Simulation summary

## SnGeSi2O8 (Cmmm, orthorhombic)
PBEsol results
lattice parameter a: 6.146 Å
unit-cell parameter b: 6.300 Å
lattice constant c: 5.754 Å
mass density: 5.598 g cm⁻³
average nearest-neighbor distance: 1.825 Å
minimum first-shell distance around O: 1.780 Å

## CuRhCo6Ta4 (Cm, monoclinic)
PBEsol results
lattice parameter a: 8.369 Å
unit-cell parameter b: 4.761 Å
lattice constant c: 7.665 Å
mass density: 13.53 g cm⁻³
average nearest-neighbor distance: 2.467 Å
β (conventional cell): 90.48 °

## Al8P7As (Pmm2), -1% uniaxial strain along [010]
PBE results
lattice parameter a: 3.915 Å
unit-cell parameter b: 7.751 Å
lattice constant c: 11.11 Å
mass density: 2.501 g cm⁻³
average nearest-neighbor distance: 2.381 Å
minimum first-shell distance around P: 2.374 Å

## Ti2ZrHfO8 (P-4m2, tetragonal)
PBE results
lattice parameter a: 3.509 Å
lattice constant c: 10.51 Å
mass density: 6.335 g cm⁻³
average nearest-neighbor distance: 1.988 Å

## BiCs3SbCl9 (P3m1, trigonal)
PBE results
lattice parameter a: 7.850 Å
lattice constant c: 9.573 Å
mass density: 3.408 g cm⁻³
average nearest-neighbor distance: 2.893 Å

## trigonal Bi2Mg3
PBEsol results
lattice parameter a: 4.656 Å
lattice constant c: 7.328 Å
mass density: 5.925 g cm⁻³
average nearest-neighbor distance: 2.955 Å
expt.: a = 4.654, c = 7.388 Å (synchrotron powder XRD), density 5.945 g/cm³ (298 K)

## ScZnAlO4 (R3m), -1.2% biaxial strain in the (0001) plane
PBEsol results
lattice parameter a: 3.176 Å
lattice constant c: 25.48 Å
mass density: 4.506 g cm⁻³
average nearest-neighbor distance: 1.919 Å
minimum first-shell distance around Zn: 1.943 Å
distance from zinc to the furthest atom in its first coordination sphere: 1.964 Å

## SnAuNi2 (Cmcm, orthorhombic), +2.4% [100] uniaxial strain
PBEsol results
lattice parameter a: 6.212 Å
unit-cell parameter b: 8.676 Å
lattice constant c: 4.241 Å
mass density: 12.58 g cm⁻³
average nearest-neighbor distance: 2.584 Å
minimum first-shell distance around Sn: 2.575 Å